DFT results

Q: What does MACE-MPA-0 (machine-learned potential) give for CdZn3O4 (space group Cm) (+1% biaxial strain in the (100) plane)?
A: The atomic volume is 13.6 Å^3/atom.

Task: estimate the PBEsol result for RbKNb2O6 (space group Amm2).
Answer: atomic volume 13.1 Å^3/atom

Task: estimate the PBEsol result for Mg2Cd3S4Te (space group I-4m2).
Answer: atomic volume 25.5 Å^3/atom

In experiments on CaAl2 (Fd-3m), the volume is 21.49 Å³/atom (diffraction).
Task: estimate the r2SCAN result for cubic Laves phase CaAl2.
Answer: atomic volume 21.2 Å^3/atom

Task: estimate the rVV10 result for GeGa3SbSe7 (space group P3m1).
Answer: atomic volume 24.1 Å^3/atom

Q: What does PET-MAD-S 1.6 (machine-learned potential) give for TiSiO4 (space group F-43m)?
A: The atomic volume is 20.4 Å^3/atom.

Q: What does LDA give for Na2NBr (space group P-6m2)?
A: The atomic volume is 19.2 Å^3/atom.

As measured, Mg2Sn (Fm-3m) has a volume of 25.73 Å³/atom (diffraction).
Task: estimate the r2SCAN result for antifluorite magnesium stannide (space group Fm-3m).
Answer: atomic volume 25.7 Å^3/atom